At the PET-OMat-S (machine-learned potential) level, Fe4Co3Ni (space group Pmmm) shows a cell volume per atom of 11.5 Å³ per atom.

According to r2SCAN+rVV10, Sc4NiAu2Ga (space group R-3m) has a cell volume per atom of 18.2 Å³ per atom.

At the rev-vdW-DF2 level, Sn2BiNbO6 (space group R3) shows a cell volume per atom of 17.8 Å³ per atom.

At the HSE06 hybrid DFT level, Ruddlesden-Popper Sr2SnO4 (space group I4/mmm) shows a cell volume per atom of 14.8 Å³ per atom.

At the r2SCAN meta-GGA level, BaMgCu (space group P4/nmm) (under biaxial strain of -1% in the (001) plane) shows a cell volume per atom of 30.1 Å³ per atom.

At the PET-OMat-S (machine-learned potential) level, WMo3CrC5 (space group Amm2) shows a cell volume per atom of 10.0 Å³ per atom.

According to SevenNet-l3i5 (machine-learned potential), RbZn2I5 (space group C2) has a cell volume per atom of 45.0 Å³ per atom.

At the SevenNet-0 (machine-learned potential) level, Ti2Ta2Nb2C3 (space group C2/m) (uniaxial strain ε = -1.5% along [100]) shows a cell volume per atom of 13.9 Å³ per atom.

At the r2SCAN+D3(BJ) level, C20H8Se2 (space group P21/c) shows a cell volume per atom of 10.8 Å³ per atom.

At the SevenNet-l3i5 (machine-learned potential) level, RuCoSi (space group P4/nmm) (under biaxial strain of -3% in the (001) plane) shows a cell volume per atom of 12.1 Å³ per atom.

At the r2SCAN meta-GGA level, BaSr3Zr4O12 (space group P-42m) shows a cell volume per atom of 14.2 Å³ per atom.

According to r2SCAN+D3(BJ), Mg2AlSi2 (space group Immm) (uniaxial strain ε = +1.6% along [010]) has a cell volume per atom of 17.7 Å³ per atom.

According to DFT (PBEsol), RhSnTe (space group P21/c) (under biaxial strain of +1.5% in the (010) plane) has a cell volume per atom of 22.5 Å³ per atom.

At the r2SCAN meta-GGA level, K3SeO4F (space group P-43m) shows a cell volume per atom of 18.7 Å³ per atom.

At the HSE06 hybrid DFT level, Mg3HgTeSe3 (space group R3m) shows a cell volume per atom of 28.7 Å³ per atom.

According to SevenNet-0+D3(BJ) (machine-learned potential), C4H16B5NO11 (space group P1) (under biaxial strain of +1.5% in the (001) plane) has a cell volume per atom of 9.5 Å³ per atom. In the lab, unstrained C4H16B5NO11 (P1) shows a volume of 9.50 Å³/atom (120 K, diffraction).

According to DFT (PBEsol), Sr2CdSeO6 (space group Fm-3m) has a cell volume per atom of 12.7 Å³ per atom.

According to r2SCAN meta-GGA, Ti8Ir3Cu5 (space group P4mm) has a cell volume per atom of 14.5 Å³ per atom.

According to DFT (PBEsol), CsClF (space group I4/mmm) has a cell volume per atom of 27.8 Å³ per atom.

According to DFT (PBEsol), akimotoite (magnesium metasilicate) (under biaxial strain of -3% in the (11-20) plane) has a cell volume per atom of 8.5 Å³ per atom. In experiments on unstrained MgSiO3 (R-3), the volume is 8.75 Å³/atom (diffraction).

According to DFT (PBEsol), Lu6Se5 (space group C2/m) (under biaxial strain of +0.8% in the (001) plane) has a cell volume per atom of 22.6 Å³ per atom.

According to HSE06 hybrid DFT, Cd2Zn3S3Te2 (space group R3m) has a cell volume per atom of 25.7 Å³ per atom.

At the r2SCAN meta-GGA level, CuNiAl12 (space group R-3) shows a cell volume per atom of 15.0 Å³ per atom.

According to MACE-MPA-0+D3(BJ) (machine-learned potential), Bi3SbSeTe5 (space group Pm) (under biaxial strain of +0.5% in the (001) plane) has a cell volume per atom of 32.5 Å³ per atom.